DFT results

NiAs-type MnAs; r²SCAN; formation energy -0.45 eV/atom; vs measured: formation enthalpy -59 kJ/mol (single crystal, 298.15 K)
YCsTe2 [R-3m, No. 166]; r2SCAN+rVV10; formation energy -1.67 eV/atom
Al4HfC4 [P-3m1, No. 164]; r²SCAN; formation energy -0.40 eV/atom
Nb8Zr3C7 [P-3m1, No. 164]; r²SCAN; formation energy -0.72 eV/atom
TiHfO4 [Pmma, No. 51]; r²SCAN; formation energy -3.52 eV/atom; vs measured: TiHfO4 (orthorhombic alpha-PbO2 type, disordered, Pbcn): formation enthalpy -2034 kJ/mol (powder, 298 K, oxide-melt solution calorimetry with tabulated oxide enthalpies)
Ti5ScN3 [Imma, No. 74]; r²SCAN; formation energy -1.41 eV/atom
Cu4SiTe4 [Pnma, No. 62]; r²SCAN; formation energy -0.04 eV/atom
AgCd4ScB4F28 [P-1, No. 2]; HSEsol; formation energy -2.54 eV/atom
hexagonal PbPt; LDA; formation energy -0.23 eV/atom; vs measured: formation enthalpy -69 kJ/mol, or -0.36 eV per atom (give or take 0.034, by direct synthesis calorimetry)
Sb3O4F7 [P21/m, No. 11]; r2SCAN+rVV10; formation energy -2.05 eV/atom
SnCsGeSiP3 [C2/m, No. 12]; r2SCAN+rVV10; formation energy -0.30 eV/atom
NiHfB2O6 [Pnn2, No. 34]; r2SCAN+U; formation energy -2.59 eV/atom